Computed values

| compound | symmetry | case | experiment | method | remark | result |
|---|---|---|---|---|---|---|
| C4 W9 | R32 | - | - | r²SCAN | - | shear elastic modulus 177 GPa; Young's modulus E 454 GPa |
| B2 Br1 Co4 La3 Si2 | Amm2 | - | - | r²SCAN | the magnetic order is undecided | maximum local magnetic moment 0.07 Bohr magnetons; J_s 0.00 T; absolute spin polarisation at the Fermi level 0.00 %; energy advantage of parallel spin alignment over the best alternative arrangement 0.0 meV per magnetic atom |
| NaTaB3 | R-3m | - | - | r²SCAN | - | shear elastic modulus 57 GPa; Young's modulus E 144 GPa |
| N2 Tc1 Tm1 | Pnma | - | - | r²SCAN | - | density 10.82 g/cm^3; energy above the convex hull of competing phases -20 meV per atom; DOS at E_F 0.16 per eV per atom |
| Ba4 I1 N2 | R-3m | - | - | r²SCAN+rVV10 | - | density 5.07 g/cm^3; energy above the convex hull of competing phases 9 meV per atom; cohesive energy 3.86 eV/atom; DOS at E_F 0.26 per eV per atom |
| Hf1 O10 Sn4 (110) surface | Cmmm | - | - | r²SCAN | - | E_surf 1.5 J m-2 |
| Fe3 Mn1 N5 | P3m1 | - | - | r²SCAN | - | enthalpy of formation 0.0 eV/atom |
| chalcopyrite MgSiN2 | I-42d | (110) surface | - | r²SCAN | - | ionisation energy 5.5 eV |
| Cu1 La1 Te2 | R-3m | - | - | r²SCAN+rVV10 | - | net spin moment 0.0 μB/atom |
| Se5 Te1 W3 | Cmc2_1 | - | - | HSE06 | - | calculated smallest direct gap 1.70 eV; calculated SOC-corrected band gap 1.28 eV |
| Fe2 Mn1 Sn1 | P4/mmm | - | - | r²SCAN | - | enthalpy of formation 0.1 eV/atom |
| Mn1 N1 | P4 | - | Mn1 N1 (I4/mmm): bulk modulus 173 GPa (powder, X-ray diffraction in a diamond anvil cell) | r²SCAN | - | bulk modulus 199 GPa |
| Rb2 S4 Se1 Th1 Zn2 | C2/m | - | - | r²SCAN | - | enthalpy of formation -1.5 eV/atom |
| Bi4 Mg1 S7 | P-3m1 | - | - | HSE06 with spin-orbit coupling | - | ΔE_g (smallest vertical gap minus band gap, HSE06 with SOC) 0.00 eV; decrease in the HSE06 bandgap on including SOC 0.67 eV |
| Ca1 Sb4 Ti2 V1 | Fmmm | - | - | r²SCAN | - | maximum local magnetic moment 0.86 Bohr magnetons; J_s 0.00 T; absolute spin polarisation at the Fermi level 0.00 %; energy advantage of parallel spin alignment over the best alternative arrangement -5 meV per magnetic atom |
| Ge1 Pb1 Y1 | Cmcm | - | - | r²SCAN | - | density 8.08 g/cm^3; cohesive energy 4.19 eV/atom; DOS at E_F 0.386 per eV per atom |
| Cd1 Cu4 Ge2 O8 Zn1 (010) surface | Pbcm | - | - | r²SCAN | - | ionisation energy 4.9 eV |
| Ba3 Ir4 K1 O24 Sr4 Ta4 | P-43m | species: Ir, start: crystal | - | r²SCAN | - | releasable Ir content by mass 28.7 % |
| Hf2CuGaGe2 | Immm | - | - | r²SCAN | - | enthalpy of formation -0.5 eV/atom |
| O5 Pb1 Sr4 | I4/m | - | - | HSE06 | - | net spin moment 0.0 μB/atom |
| Zr3TaC4 | Cmmm | (010) surface | - | r²SCAN | - | E_surf 1.7 J m-2 |
| Bi2 In13 Se21 | R-3 | - | - | r²SCAN+rVV10 | - | density 6.24 g/cm^3; energy above the convex hull of competing phases 40 meV per atom; cohesive energy 3.28 eV/atom; DOS at E_F 0.24 per eV per atom |
| Ag1 Ga1 S1 Te1 | Cc | - | - | G0W0 from r²SCAN (with r²SCAN's spin-orbit coupling added) | - | calculated direct QP gap (G₀W₀+SOC) 1.65 eV; calculated ΔE_g (direct minus fundamental, SOC-corrected G0W0) 0.00 eV |
| Hf1 Mg1 Si2 Te6 | R3 | - | - | G0W0 from r²SCAN (with r²SCAN's spin-orbit coupling added) | - | calculated direct QP gap (G₀W₀+SOC) 2.14 eV; calculated ΔE_g (direct minus fundamental, SOC-corrected G0W0) 0.37 eV |